Simulation summary

tetragonal SiGeC2 (P-4m2, no. 115), (100) facet, d_slab = 7.9 Å, hydrogen termination / GGA-PBEsol / computed E_gap: 2.01 eV
monoclinic HfO2 (P21/c), (010) surface, 5.2 Å film / HSE06@PBE / computed E_gap: 3.44 eV; vs experiment: bulk HfO2 (monoclinic, P21/c): band gap = 5.8 eV
trigonal Hf3CN2 (P-3m1, no. 164), O on the N site (ON), sublattice concentration 1/8 / MACE-MPA-0 (machine-learned potential) / ΔE_sub: -1.49 eV
monoclinic Pt3PdSi4 (Pm, no. 6), neutral Pd vacancy (VPd), 32-atom supercell / GGA-PBEsol / average outward relaxation of the first-neighbor shell around the defect: -0.100 Å / maximum host-atom displacement: 0.229 Å
trigonal Pb2MgSeTe2 (P3m1, no. 156), In on the Pb site (InPb) (next to 6 Te), sublattice concentration 1/8 / GGA-PBE (remark: doubtful: it includes the strain energy of another functional's geometry) / ΔE_sub: 0.46 eV
TaVN2 (P3), neutral V vacancy (site 2 of 3), 36-atom cell / r²SCAN / average outward relaxation of the first-neighbor shell around the defect: 0.072 Å / maximum host-atom displacement: 0.092 Å
Ru7Rh3 (P3m1) / MACE-MPA-0 (machine-learned potential) / bulk elastic modulus: 328 GPa
rhombohedral InGaSe2 (R3m, no. 160), nanosheet, number of layers: 2 / r2SCAN+D4 / computed Eg^dir: 1.458 eV
B1 lithium chloride / r²SCAN / Hill shear modulus: 25.04 GPa / Young's modulus E in the Hill approximation: 61.09 GPa / C11: 66.17 GPa / C12: 21.42 GPa / C44: 27.00 GPa / Poisson's ratio (Voigt–Reuss–Hill average): 0.220; vs experiment: shear modulus = 19.3 GPa, Young's modulus = 47.97 GPa (NaCl structure, polycrystal, 298 K, Voigt-Reuss-Hill average of single-crystal constants, from single-crystal elastic constants), C11 = 49.4 GPa (300 K), C12 = 23.1 GPa (single crystal, 295 K), C44 = 24.95 GPa (single crystal, 300 K), Poisson's ratio = 0.248 (rock salt, 295 K, Hill average of single-crystal constants, ultrasonic pulse)
ferroelectric lithium tantalate (R3c, no. 161), (11-20) facet, 7.7-Å-thick slab / GGA-PBE (remark: doubtful: it includes the strain energy of another functional's geometry) / surface energy σ: 1.32 J m⁻²
tetragonal Rb2KAsCl5F (I4mm, no. 107) / PBEsol+D3(BJ) (remark: doubtful: it includes the strain energy of another functional's geometry) / ΔH_mix relative to Rb2KAsF6 (Fm-3m) and Rb2KAsCl6 (Fm-3m): -5.933 meV/atom
trigonal GaAlNAs (P3m1, no. 156), (11-20) facet, 5.3-Å-thick slab / GGA-PBEsol / surface energy σ: 0.47 J m⁻²